Calculated properties

Ag2InAlO4 (P-1), C2/m order
functional: SevenNet-l3i5 (machine-learned potential)
cell volume per atom: 13.4 A^3/atom

α-CsCl (Pm-3m)
functional: PBEsol+D3(BJ)
hole effective mass (harmonic mean over directions): 1.125 m_e

ZrHfMo4N6 (P-3m1), -3% uniaxial strain along [0001]
functional: PET-MAD-S 1.6 (machine-learned potential)
energy difference ΔE with respect to the unstrained lattice: 13.18 meV/atom
stress along the uniaxial loading direction (positive for tension): -12.78 GPa

La2TiInO6 (R-3, No. 148)
functional: PBEsol
cell volume per atom: 13.0 A^3/atom

CrMoN2 (P-3m1, No. 164)
functional: PBE
cell volume per atom: 9.2 A^3/atom

Hg3Cd3Sb4 (P-42m), at 6 GPa
functional: PBEsol
remark: doubtful
unit-cell parameter a: 6.573 Å
c-axis lattice parameter: 6.370 Å

TiMoN2 (P-6, No. 174)
functional: r2SCAN
theoretical band gap: 0.00 eV

SnGeO4 (Cmmm, No. 65), under biaxial strain of +3% in the (001) plane
functional: rigid-ion Morse (force field)
remark: without LO-TO splitting
ω_max(Γ): 852 cm-1

Au2In2SnSb (Pmm2)
functional: PBEsol
heat of formation: -0.15 eV per atom

BaNb2Ta2O11 (R-3m, No. 166)
functional: PBE
cell volume per atom: 17.2 A^3/atom

Te (Pm-3m, No. 221)
functional: rSCAN
cell volume per atom: 32.3 A^3/atom
observed: Te (P3121): volume 33.94 Å³/atom (diffraction)

Mn2NiGaN (P4/mmm), +1.8% shear strain between [001] and [100]
functional: SevenNet-l3i5 (machine-learned potential)
energy difference ΔE with respect to the unstrained lattice: 0.367 meV/atom
shear stress τ: 0.589 GPa

TiMoCo4 (F-43m, No. 216)
functional: PBE
ρ_calc: 8.701 g/cm³
mean nearest-neighbour (NN) spacing: 2.469 Å
unit-cell parameter a: 6.617 Å
average of the 16 shortest interatomic distances from the Mo site: 2.775 Å

K2Ca2Cl5Br (Cmmm, No. 65)
functional: rev-vdW-DF2
heat of formation: -2.37 eV per atom

SbBO3 (P21/m, No. 11)
functional: PBE
effective mass of electrons: 0.85 m_e

Na4PbCTe (R3m)
functional: WC
cell volume per atom: 30.1 A^3/atom

Ag2CuAl (P4/mmm), at 4 GPa
functional: PBEsol
density of states within about 0.2 eV of the Fermi energy: 0.281 states/eV per atom
average band velocity magnitude at EF: 11.08 10⁵ m/s

rock-salt HfN (Fm-3m)
functional: MS2
density of states within about 0.2 eV of the Fermi energy: 0.295 states/eV per atom
average band velocity magnitude at EF: 11.19 10⁵ m/s

Ga4SbAs3 (P-43m, No. 215)
functional: GFN1-xTB (tight binding)
cell volume per atom: 25.3 A^3/atom

ZrGe5N8 (R-3m, No. 166)
functional: PBE
cell volume per atom: 11.3 A^3/atom

half-Heusler NbFeBi (F-43m, No. 216)
functional: PBEsol
bulk modulus K: 164 GPa

AlBAs2 (P-3m1, No. 164)
functional: rVV10
heat of formation: 0.18 eV per atom

RuRhCo2 (P2/m)
functional: PBEsol
heat of formation: 0.35 eV per atom

Ga3AlN2As2 (Cmm2, No. 35), under biaxial strain of +0.5% in the (001) plane
functional: PBEsol
density of states within about 0.2 eV of the Fermi energy: 0.126 states/eV per atom
energy difference ΔE with respect to the unstrained lattice: 0.247 meV/atom
average of the two in-plane principal stresses (tension taken as positive): 0.662 GPa